Compound & Symmetry & Theory & Result & observed \\
\hline
Al2PAs & Pm & PBE & volume 22.1 Å³/atom & - \\
Se1 Te1 W1 & No. 160 & LDA & volume 22.0 Å³/atom & - \\
TiSnS3Te & P3m1 & LDA & density of states within about 0.4 eV of the Fermi level 0.227 states/eV per atom & - \\
3C-Ag & - & PBE+D3(BJ) & volume 17.1 Å³/atom & volume 16.87 Å³/atom (diffraction) \\